First-principles data

AlBNP in P3m1; r2SCAN; theoretical band gap 1.61 eV
(100) InZn2LaMg surface in I-4m2, d_slab = 8.8 Å; HSE06; theoretical band gap 0.00 eV
(001) CdNaSbS3 surface in C2/c, d_slab = 16.5 Å; LDA; theoretical band gap 1.92 eV
MoCu2Te4 in P-42m; HSE06; theoretical band gap 0.69 eV
(0001) In2Ti3 surface in R-3m, d_slab = 4.9 Å; HSE06; theoretical band gap 0.00 eV
(001) PbLa surface in I4_1/amd, d_slab = 16.6 Å; HSE06; theoretical band gap 0.00 eV
(11-20) Pd2Te3 surface in R-3m, d_slab = 4.0 Å; HSE06; theoretical band gap 0.00 eV
InS in R-3m; r2SCAN+D3(BJ); theoretical band gap 1.21 eV [experiment: InS (orthorhombic, Pnnm): band gap 2.07 eV (4.2 K)]
α-Li2IrO3 in C2/m, (010) surface, 12.6 Å film; HSE06; theoretical band gap 1.18 eV [experiment: bulk Li2IrO3 (C2/m): band gap 0.34 eV (optical conductivity onset)]
(110) Zn4Pd2Ba3 surface in C2/m, d_slab = 8.3 Å; HSE06; theoretical band gap 0.00 eV
(11-20) VTiC2 surface in P6_3/mmc, d_slab = 4.5 Å; HSEsol; theoretical band gap 0.00 eV
(11-20) HfSrP2 surface in R3m, d_slab = 7.6 Å; PBEsol; theoretical band gap 0.24 eV
RhSb, (001) slab, about 10 Å thick, with bismuth in place of the outermost antimony; PBEsol; theoretical band gap 0.00 eV
TiHfSi in P4/nmm; rev-vdW-DF2; theoretical band gap 0.00 eV
rock-salt SrSe; HSEsol; theoretical band gap 2.93 eV [experiment: optical gap 3.73 eV (NaCl type, 300 K, absorption edge)]
Pt2MoSi2Ge, (010) slab, about 9 Å thick, orientation given in the ordered crystal's axes, with nickel in place of the outermost silicon; HSE12s; theoretical band gap 0.00 eV
(110) AgLuCs2F6 surface in Fm-3m, d_slab = 9.7 Å; HSE06; theoretical band gap 4.34 eV
AgAsO2 in C2; B1WC; theoretical band gap 3.61 eV
(100) VGdO4 surface in I4_1/amd, d_slab = 7.2 Å; HSE06; theoretical band gap 4.61 eV
FeZr3 in P4/mmm; TM; theoretical band gap 0.00 eV
GaTaOCl4 in C2, ultrathin sheet, 1-layer-thick film; HSE06; theoretical band gap 2.75 eV
(11-20) KGeO6I surface in P312, d_slab = 10.1 Å; HSE06; theoretical band gap 2.91 eV
(110) α-ThCl4 surface, d_slab = 9.1 Å; HISS+SOC; theoretical band gap 6.28 eV
RuRhPt2Al4 in P4mm; HSE06; theoretical band gap 0.00 eV